{"compound": "intermetallic Ni2ZnTi", "space_group": "Fm-3m", "method": "r2SCAN", "bulk modulus [GPa]": 178}
{"compound": "NaCl-type indium phosphide", "observed": "bulk modulus = 130 GPa (NaCl, high-pressure phase, extrapolated to zero pressure, ADXD)", "method": "PBEsol", "bulk modulus [GPa]": 85}
{"compound": "intermetallic MnRh2Lu", "space_group": "Fm-3m", "system": "on the lattice of MnRh2Ti", "method": "PBEsol", "bulk modulus [GPa]": 260}
{"compound": "tetragonal hafnium oxide", "observed": "HfO2 (PbCl2 type, Pnma): bulk modulus = 340 GPa", "method": "PBE", "bulk modulus [GPa]": 184}
{"compound": "RbKMnF4", "space_group": "I4mm", "method": "SevenNet-0+D3(BJ) (machine-learned potential)", "bulk modulus [GPa]": 39}
{"compound": "HgSeTeZn", "space_group": "R3m", "method": "SevenNet-0 (machine-learned potential)", "bulk modulus [GPa]": 43}
{"compound": "TaVCo4", "space_group": "F-43m", "method": "MACE-MPA-0 (machine-learned potential)", "bulk modulus [GPa]": 192}
{"compound": "gallium antimonide-I", "observed": "bulk modulus = 57 GPa", "method": "vdW-DF2", "bulk modulus [GPa]": 30}